DFT (LDA) gives Cd4SSe3 (No. 25) (remark: doubtful: it includes the strain energy of another functional's geometry) a formation energy of -0.55 eV/atom.
vdW-DF-cx gives Hf4Ni3Zn (No. 123) a formation energy of -0.37 eV/atom.
rVV10 gives C6H3I3 (No. 19) (6 GPa) an average volume per atom of 14.5 A^3/atom. Measurements on C6H3I3 (P212121) at ambient pressure find a volume of 18.62 Å³/atom (161 K, diffraction).
r²SCAN+D3(BJ) gives CF2OS (No. 14) (-0.75% equibiaxial strain in (010)) a total energy per atom referenced to zero strain of 0.124 meV/atom and a mean in-plane stress σ_∥ (positive = tensile) of -0.179 GPa.
r²SCAN+rVV10 predicts that HfS2 (No. 166) (with the lattice vectors of MoS2) has a mean nearest-neighbor separation of 2.460 Å and a mean distance between the hafnium site and the 6 closest atoms of 2.460 Å.
DFT-HSE06 gives Ba3As2Sb (P-62m) a lattice constant a of 8.968 Å, a c-axis lattice parameter of 6.632 Å, a calculated density of 4.914 g cm⁻³, a mean nearest-neighbor separation of 3.027 Å, a d_min(As–first shell) of 2.573 Å and a first-shell As bond distance (max.) of 2.573 Å.
optB86b-vdW gives VMo3 (No. 225) a formation energy of -0.10 eV/atom.
GAM gives LuIn2 (No. 191) an average volume per atom of 25.6 A^3/atom.
DFT-r2SCAN predicts that NaFeHfTe4 (No. 8) (remark: doubtful) has an electronic DOS in a window of about ±0.2 eV centered on the Fermi energy of 0.331 states/eV per atom, a spin polarisation in the vicinity of the Fermi level of 45.89 % and a max. atomic spin moment m_s of 3.064 Bohr magnetons.
WC gives Ga3PBi2 (P4/mmm) an electronic DOS in a window of about ±0.2 eV centered on the Fermi energy of 0.449 states/eV per atom.
DFT-r2SCAN predicts that W3CP (Cmcm) has a formation energy of 0.02 eV/atom.
DFT-PBEsol gives AcCuF6 (No. 166) (remark: not the ground state) a formation energy of -2.78 eV/atom.
PET-OMat-S (machine-learned potential) predicts that Ru4IrCo (P3m1) (-1.6% uniaxial strain along [11-20]) has an average volume per atom of 13.4 A^3/atom.
DFT-PBEsol gives Mg2Ti4CN (P-3m1) (-3% uniaxial strain along [0001]) an electronic DOS in a window of about ±0.2 eV centered on the Fermi energy of 0.701 states/eV per atom, a total energy per atom referenced to zero strain of 8.494 meV/atom and a stress along the uniaxial loading direction (positive for tension) of -6.205 GPa.
DFT-r2SCAN predicts that Ni3Ga2Se2 (No. 166) has a formation energy of -0.28 eV/atom.
DFT-HSE06 predicts that Sr4As2ClBr (No. 74) has a formation energy of -1.75 eV/atom.
GAM predicts that Fe5GaIn2 (No. 123) (10 GPa) has a total magnetic moment per atom of 1.58 μB per atom.
PBEsol+DMFT gives Fe2Co4Si3Ge (No. 25) (uniaxially strained by -2% along [001]) a largest persistent d-electron local moment in the paramagnet of 1.733 Bohr magnetons and a largest instantaneous d-shell magnetic moment of 2.250 Bohr magnetons.
HISS predicts that C3H6N8 (No. 2) (+1% equibiaxial strain in (001)) has a calculated bandgap of 5.90 eV.
DFT-r2SCAN gives CrV3P4 (Pm) (+1% biaxial strain in the (001) plane) an average volume per atom of 13.2 A^3/atom.
MS1 predicts that Cs2K2CdAsP (No. 166) (R-3m ordering, 100% unlike pairs) (remark: doubtful: it includes the strain energy of another functional's geometry) has a formation energy of -0.42 eV/atom.
PET-OMat-S+D3(BJ) (machine-learned potential) gives Bi3SbSTe5 (R3m) a bulk modulus of 34 GPa.
PET-MAD-S 1.6+D3(BJ) (machine-learned potential) gives YClAt2 (No. 160) a lowest ω_opt(Γ) (< 0 if imaginary) of 43.30 cm^-1.
DFT-r2SCAN gives Be3Zn2CdSe3Te3 (No. 8) a formation energy of -0.54 eV/atom.